## ZnAg2GeS4 in I-4, No. 82, -1.5% equibiaxial strain in (001)
PET-OMat-S (machine-learned potential) results
volume: 21.9 Å³/atom

## TiGe in I-4m2, No. 119
DFT-PBEsol results
volume: 16.6 Å³/atom

## InAl5Sb6 in P31m, No. 157
DFT-PBEsol results
volume: 30.0 Å³/atom

## MgSiO3 in C2/m, -1% biaxial strain in the (001) plane
rigid-ion Morse (force field) results
volume: 9.4 Å³/atom
measured: unstrained MgSiO3 (Pbca): volume = 10.39 Å³/atom (diffraction)

## Ni2Co5Fe9 in P4/mmm, No. 123, [100] axis strained uniaxially by -2.4%
DFT-PBEsol results
volume: 11.0 Å³/atom

## TlSe in F-43m, No. 216
DFT-PBE results
volume: 38.4 Å³/atom
measured: TlSe (I4/mcm): volume = 28.02 Å³/atom (diffraction)

## Bi2Se3 in Pnma, No. 62
PET-OMAD-S (machine-learned potential) results
volume: 27.4 Å³/atom
measured: volume = 28.11 Å³/atom (diffraction)

## Al2ScIn3N6 in P31m, No. 157
LAK results
volume: 13.9 Å³/atom

## HfSrO3 in P4mm, No. 99
CHGNet 0.3.0 (machine-learned potential) results
remark: doubtful
volume: 14.2 Å³/atom

## PbZrO2Se in P4mm, +2% biaxial strain in the (100) plane
PET-OMAD-S (machine-learned potential) results
volume: 19.6 Å³/atom

## Rh in Fm-3m, at 9 GPa
DFT (LDA) results
volume: 12.9 Å³/atom
measured: Rh (Fm-3m) at ambient pressure: volume = 13.75 Å³/atom (diffraction)

## Mo3WN4 in Fmm2, No. 42, [010] axis strained uniaxially by -0.8%
DFT-PBEsol results
volume: 9.9 Å³/atom

## NbLuO4 in Cmmm, No. 65
DFT-PBE results
volume: 13.0 Å³/atom

## TaAlO4 in P-4m2, No. 115
r²SCAN+D3(BJ) results
volume: 9.7 Å³/atom
measured: TaAlO4 (C2/m): volume = 11.73 Å³/atom (diffraction)

## PdPtCl8 in Imm2, No. 44
PET-MAD-S 1.6 (machine-learned potential) results
volume: 22.7 Å³/atom

## MoW3S2Se6 in Pm, No. 6, [010] axis strained uniaxially by +1.5%
DFT (LDA) results
volume: 19.4 Å³/atom

## InAl4N5 in R-3m, No. 166
DFT-PBEsol results
volume: 9.1 Å³/atom

## Ge7Si3 in R3m, at 0.5 GPa
DFT-PBE results
volume: 22.5 Å³/atom

## anatase TiO2
DFT-PBE results
volume: 11.7 Å³/atom
measured: volume = 11.36 Å³/atom (diffraction)

## HfBaSi3O9 in P-6c2, No. 188, +1.6% equibiaxial strain in (0001)
DFT-r2SCAN results
volume: 14.4 Å³/atom
measured: unstrained HfBaSi3O9 (P-6c2): volume = 14.20 Å³/atom (diffraction)

## IrTiO4 in P2_1/c, No. 14
PET-OMat-S (machine-learned potential) results
volume: 10.9 Å³/atom

## Ca2SO in P4/mmm, No. 123
PET-MAD-S 1.6 (machine-learned potential) results
volume: 19.0 Å³/atom

## chalcopyrite AlCuS2 in I-42d, No. 122
PW91 results
volume: 18.8 Å³/atom
measured: volume = 18.57 Å³/atom (diffraction)

## MoSeTe in P-6m2, No. 187, -2% equibiaxial strain in (0001)
rev-vdW-DF2 results
volume: 22.1 Å³/atom